jokokuite (MnSO4·5H2O): calculated and measured properties

Volume: calculated: r2SCAN+U+rVV10 8.68 Å³/atom | lab: 9.04 Å³/atom (diffraction)
Formation energy: calculated: r2SCAN+U+rVV10 -1.306 eV/atom | lab: -2550 kJ/mol for MnH10SO9, or -1.26 eV per atom (formation enthalpy, at 298 K); -609.6 kcal/mol for MnSO4(H2O)5, or -1.259 eV/atom (formation enthalpy, 298 K, solution calorimetry)
Density: calculated: r2SCAN+U+rVV10 2.2 g/cm³ | lab: 2.103 g/cm³ (288 K, specific gravity); 2.09 g/cm³ (293 K); 2.1 g/cm³ (triclinic); 2.11 g/cm³